formula	space group	case	measured	theory	cell volume per atom [Å3/atom]
GaAl3PAs3	Cm	-0.5% biaxial strain in the (010) plane	-	GFN1-xTB (tight binding)	21.9
HfPt4	I4/m, tetragonal	-	-	PBEsol	15.8
Bi3PS2	Immm, orthorhombic	-	-	MS1	25.3
TiNi2	Fd-3m	+1.6% uniaxial strain along [001]	-	optB86b-vdW	12.4
YScPtPd	F-43m, cubic	-	-	r2SCAN	19.5
TaIn	P213	-	-	HSE06	20.0
CsKSb2SSe3	P1	-	-	PET-OMAD-S (machine-learned potential)	35.6
Sr5Ca3Ru2N8	P1, triclinic	-	-	PBEsol	16.4
Sc2CuAl	P4/mmm, tetragonal	-	-	vdW-DF2	19.1
TiMoNi2Zn2	P-3m1, trigonal	-	-	r2SCAN	12.9
double perovskite strontium aluminum niobate	-	-	-	r2SCAN	11.8
InGa5As6	P3m1, trigonal	-	-	r2SCAN+D3(BJ)+SOC	23.3
La2PdPtIn2Ga4	C222, orthorhombic	-	-	MACE-MPA-0 (machine-learned potential)	21.2
Cu3PSe4 (copper selenophosphate)	P-43m, cubic	-	Cu3PSe4 (Pmn21): volume = 20.45 Å³/atom (diffraction)	HSE03	20.9
Mg2SSe	P-4m2, tetragonal	-	-	r2SCAN	24.8
W3MoC4	Cmm2	-	-	mBEEF	10.2
Ag2ZnGeS4	I-42m	-	-	HSE06	21.8
SrAgPtSi2	I-4m2, tetragonal	-	-	r2SCAN	19.1
Hf2W3CN4	P3m1	-	-	r2SCAN	10.8
InB4PSb4	I-4, tetragonal	-	-	r2SCAN	19.1
BaPt3Ga2	P6/mmm, hexagonal	-	-	PBEsol	18.7
rock-salt RbCl	Fm-3m	-	volume = 35.60 Å³/atom (diffraction)	LDA	32.4
CdRhNiHg	F-43m, cubic	-	-	PBEsol	15.4
Ca2AsPS6	R3, rhombohedral	(0001)-plane biaxial strain: +1%	-	rVV10	24.8
MgCdO2	R-3m	-	-	LAK	11.5
ScO2 (scandium dioxide)	C2/m, monoclinic	+3% uniaxial deformation along [100]	-	BLYP	11.3
RuCo2Ni2	R-3m, rhombohedral	-	-	MACE-MPA-0 (machine-learned potential)	11.8
half-Heusler HfPtGe	F-43m	at 5 GPa	-	LDA	18.0
Ba3Mg3AsN2H3	R3, rhombohedral	-	-	LAK	19.3
Cs4BeBi2	R-3m, rhombohedral	-	-	WC	50.6
Be4S3O	P-43m, cubic	-	-	r2SCAN	12.2
ScAuCu	P4/mmm, tetragonal	-	-	r2SCAN+SOC	16.5